KInS2 in I-42d, No. 122 by HSE06@PBE → calculated E_g 2.90 eV
La3AgGeS7 in P6_3, No. 173, -2% isotropic strain within the (0001) plane by PBE → calculated E_g 1.88 eV; vs experimental value: unstrained La3AgGeS7 (hexagonal, P63): band gap 2.5 eV
WNb3S8 in P-6m2, No. 187, -1% isotropic strain within the (0001) plane by GFN1-xTB (tight binding) → calculated E_g 0.00 eV
In3Te2S in P-3m1, No. 164 by PBEsol → calculated E_g 0.00 eV
Hf2ZrSnO8 in Cmmm, at 1.5 GPa by HSE06@PBE → calculated E_g 4.57 eV
MnFe2Al in I4/mmm, No. 139, ε_biax = +2% in the (100) plane, all other strains zero by PBEsol → calculated E_g 0.00 eV
SnSiO4 in Cmmm, No. 65, keeping the GeSiO4 lattice by LDA (VWN) → calculated E_g 3.91 eV
In2Al3BN6 in Cm, No. 8 by r2SCAN → calculated E_g 2.00 eV
Sc2TaVAl2As2 in Pm, No. 6, under 6 GPa pressure by PBE → calculated E_g 0.00 eV
Ruddlesden-Popper strontium orthotitanate in I4/mmm, No. 139, under 8 GPa pressure by GW (G₀W₀@PBE) → calculated E_g 3.95 eV; vs experimental value: Sr2TiO4 (I4/mmm) at ambient pressure: band gap 3.25 eV (powder, photoelectrochemical photocurrent spectrum)
Hf2TiS6 in P-3m1, No. 164, keeping the Hf2TiSe6 lattice by LDA → calculated E_g 0.47 eV
HfSeTe, sheet, keeping the VSeTe lattice by MS2 → calculated E_g 0.00 eV
SiC in P63/mmc by LDA → calculated E_g 1.12 eV; vs experimental value: SiC (6H, P63mc): band gap 3.0 eV (indirect)
Mg2AsI in P3m1, No. 156, -2.25% isotropic strain within the (10-10) plane by LDA → calculated E_g 1.46 eV
Mg2PbZn3Te6 in P3m1, No. 156 by HSE06@PBE → calculated E_g 1.60 eV
C5Si3 in P3m1, No. 156, under 2 GPa pressure by PBEsol → calculated E_g 0.00 eV
CdCO in I2_12_12_1, No. 24, ε_biax = +3% in the (001) plane, all other strains zero by PBEsol → calculated E_g 0.00 eV
AlB5Sb6 in Amm2, No. 38 by optB88-vdW (remark: doubtful: it relaxed to a cell whose proportions differ from the given one's by over 8%) → calculated E_g 0.00 eV
chalcopyrite AGSe, -1.2% isotropic strain within the (001) plane by HSE06@PBE → calculated E_g 1.29 eV; vs experimental value: unstrained AgGaSe2 (chalcopyrite, I-42d): band gap 1.83 eV (300 K)
Sn2GeSi5 in Cmm2, No. 35 by PBE (remark: doubtful: the gap is so narrow that the bands may be crossed or inverted) → calculated E_g 0.14 eV
NaLiB2Br8 in Amm2, No. 38 by PBEsol → calculated E_g 4.48 eV
Ge2SbScTe5 in P3m1, No. 156 by HSE06 → calculated E_g 0.62 eV
CdZnO2 in Pmc2_1, No. 26 by PBE (remark: doubtful: so small a gap may close between the k-points) → calculated E_g 0.09 eV
GaAlPSb in P3m1, No. 156 by PBE → calculated E_g 0.21 eV
ScInAl2As4 in P3m1, No. 156 by HSE06 → calculated E_g 1.28 eV
Ba2ZrTiO6 in Pmm2, No. 25, +1.5% [001] uniaxial strain, lateral dimensions fixed by HSE06 → calculated E_g 3.88 eV; vs experimental value: unstrained Ba2ZrTiO6 (alloy, Pm-3m): band gap 3.3 eV (diffuse reflectance)
InPb in Pm-3m by PBE → calculated E_g 0.00 eV; vs experimental value: InPb (phase not stated): band gap 0 eV (a metal, no gap)
Mg3Zn5O8 in Pm, No. 6, ordered, space group Pm, 46% unlike pairs by RPBE → calculated E_g 1.73 eV
CaHfO2S in P4/mmm, No. 123, under 3 GPa pressure by GW (G₀W₀@PBEsol) → calculated E_g 3.60 eV
InAlN2 in P3m1, No. 156, under uniaxial strain of -1% in the [0001] direction by WC → calculated E_g 0.94 eV; vs experimental value: Al0.5In0.5N (alloy, wurtzite, P63mc): optical gap 2.56 eV (film, sputtered on sapphire, degenerate n-type 10^20-10^21 cm-3, Burstein-Moss shifted)
Ba3Ti2SnO9 in P4/mmm, No. 123 by PBE0 → calculated E_g 3.95 eV
TiNiCu2Al8 in P422, -2.4% biaxial strain in the (110) plane by PBEsol → calculated E_g 0.00 eV